DFT results

When beta-GeS2 [P21/c] is calculated with RPBE (remark: it relaxed far from the starting structure), the length of lattice vector a is 7.005 Å, the b lattice parameter is 17.019 Å, the unit-cell parameter c is 14.900 Å and the ∠(a, c) is 90.78 deg. As measured, it has a = 6.695, b = 16.037, c = 11.423 Å (monoclinic layered, single crystal, 300 K, single-crystal X-ray diffraction, on the paper's own axes).

When VCo3 [P63/mmc] is calculated with r²SCAN+D3, the length of lattice vector a is 4.951 Å and the unit-cell parameter c is 12.072 Å. Measurements on VCo3 (P63/mmc) find a = 5.032, c = 12.27 Å (diffraction).